Computed values

We ran HSE06@PBE on the orthorhombic Ga₂AlN₃(010) surface (space group Imm2) (slab thickness = 18.9 Å) and found that its calculated VBM–CBM gap is 3.48 eV. In the lab, Ga2AlN3 (alloy, P63mc) shows a band gap of 4.09 eV (film, photoluminescence peak).
When the (0001) surface of GaAs (space group R-3m) (6.7 Å film) is calculated with r²SCAN (remark: doubtful), the extent of the slab's atomic coordinates along the surface normal is 5.337 Å and the smallest interatomic separation is 2.371 Å.
When monoclinic HfSnTe₄ (space group P2/m) is calculated with r2SCAN+D3(BJ), the formation energy from the elements is -0.53 eV atom⁻¹.
We ran SevenNet-l3i5 (machine-learned potential) on the FeB-type TiSi(001) surface (space group Pnma) (slab thickness = 7.4 Å) and found that its E_surf is 2.35 J m-2.
When the orthorhombic ordered Hf₀.₅Zr₀.₅O₂(010) surface (space group Pmmn) (slab thickness = 3.5 Å) is calculated with GGA-PBE (remark: doubtful: it includes the strain energy of another functional's geometry), the E_surf is 0.87 J m-2.
We ran PW91 on W substituting for Ta in TaNb2N3 (space group Amm2) (11.1% W) and found that its DOS within ~0.4 eV of E_F is 0.086 states/eV per atom.
When the (100) surface of HfO2 (space group P42/nmc) (5.4 Å film) is calculated with rVV10, the calculated minimum direct energy gap is 2.385 eV. Experimentally, bulk HfO2 (phase not stated) has a smallest direct gap of 5.9 eV.
We ran LDA on monoclinic ordered Mg₀.₅Cd₀.₅Cl₂ (space group C2/m) and found that its electron band mass is 0.41 m_0.
We ran GGA-PBE on monoclinic Si₄C₃Ge (space group Cm) and found that its calculated VBM–CBM gap is 0.00 eV.
We ran GGA-PBE on trigonal Cd₄MgZnSe₂Te₄ (space group P3m1) and found that its harmonic mean of the directional hole effective masses is 0.217 m_0.
When cubic Na₂BiNbO₆ (space group Fm-3m) is calculated with r²SCAN, the electron band mass is 0.27 m_0.
We ran PET-OMat-S (machine-learned potential) on the rocksalt ScN(001) surface (slab thickness = 13.4 Å) and found that its E_surf is 1.16 J m-2.
When monoclinic ordered Cd₀.₅Hg₀.₅Cl₂ (space group C2/m) is calculated with HSEsol, the calculated VBM–CBM gap is 3.50 eV.
When BaSrTi2O6 (space group Fm-3m) is calculated with GGA-PBE, the ε_∞ (isotropic average) is 6.559, the direction-averaged n(0) is 2.561 and the extraordinary minus ordinary refractive index is 0.000. In the lab, Ba0.5Sr0.5TiO3 (alloy, Pm-3m) shows an electronic permittivity of 5.37 (298 K, square of refractive index, film deposited at 0% OMR, refractive index squared) and a refractive index of 2.45 (film, at 470 nm, 298 K).
We ran PBE+D3(BJ) on a sheet of PbSnO2 (space group P4/nmm) (3 layers) (remark: doubtful) and found that its valence band maximum below the vacuum level is 3.44 eV.
We ran PET-OMat-S (machine-learned potential) on orthorhombic Nb₂WTaMo (space group Amm2) and found that its formation energy from the elements is -0.08 eV atom⁻¹.
We ran GGA-PBEsol on a neutral H interstitial in CdZnW2O8 (space group P2) (24-atom cell) and found that its maximum change in position of a host atom is 0.196 Å.
When trigonal Hf₂TiNb₃N₆ (space group P3m1) is calculated with LDA, the DOS within ~0.4 eV of E_F is 0.328 states/eV per atom.
We ran GGA-PBEsol on the tetragonal RuIr(110) surface (space group P4/mmm) (slab thickness = 7.6 Å) and found that its E_surf is 3.46 J m-2.
When orthorhombic ordered Sc₀.₅Al₀.₅N (space group Pmmn) is calculated with LDA (remark: doubtful: it includes the strain energy of another functional's geometry), the formation energy from the elements is -1.86 eV atom⁻¹.
When tetragonal MnFe₂Ni (space group P4mm) is calculated with LAK, the net spin moment is 2.51 Bohr magnetons per atom.
We ran PET-OMAD-S (machine-learned potential) on the trigonal Hf₂CN(10-10) surface (space group P-3m1) (slab thickness = 5.4 Å) and found that its E_surf is 2.25 J m-2.
When Ga at the Ge position in rhombohedral GeSb₂S₄ (space group R3m) (1 of 4 replaced) is calculated with rev-vdW-DF2, the substitution energy E_sub is -0.20 eV.
When the (11-20) surface of In2NP (space group R3m) (5.7 Å film) is calculated with SevenNet-l3i5 (machine-learned potential), the E_surf is 0.60 J m-2.
We ran r2SCAN+D3(BJ) on rhombohedral Sb₂Se₃ and found that its volume is 27.0 Å³/atom. Experimentally, Sb2Se3 (Pnma) has a volume of 27.09 Å³/atom (diffraction).
We ran GGA-PBE on wurtzite InSb and found that its formation energy from the elements is -0.11 eV atom⁻¹. In experiments on InSb (cubic, F-43m), the formation enthalpy is -0.158 eV/atom (298 K).
When rhombohedral Sn₄GeSeTe₄ (space group R3m) is calculated with GGA-PBE, the calculated minimum direct energy gap is 0.336 eV.
When alpha-PbO2-type GeO₂ is calculated with r²SCAN, the formation energy from the elements is -1.83 eV atom⁻¹. Measurements on GeO2 (quartz type, P3121) find a formation enthalpy of -131.7 kcal/mol, or -1.904 eV/atom.
When the orthorhombic IrSbS(100) surface (space group Pmn2₁) (slab thickness = 3.8 Å) is calculated with LAK, the valence band maximum below the vacuum level is 4.76 eV.
We ran optB88-vdW on an ultrathin sheet of monoclinic BiSbTe₃ (space group P2/m) (2 layers thick) and found that its conduction band minimum below the vacuum level is 4.41 eV.
We ran PET-OMat-S (machine-learned potential) on the monoclinic BaGa₂As₂(010) surface (space group P2₁/c) (slab thickness = 20.2 Å) and found that its E_surf is 0.68 J m-2.
When rhombohedral Pb₄Sn₄S₄TeSe₃ (space group R3m) is calculated with HSE (remark: doubtful: the step to a band edge, which was taken from another method's bands, may not hold here), the calculated VBM–CBM gap is 0.00 eV.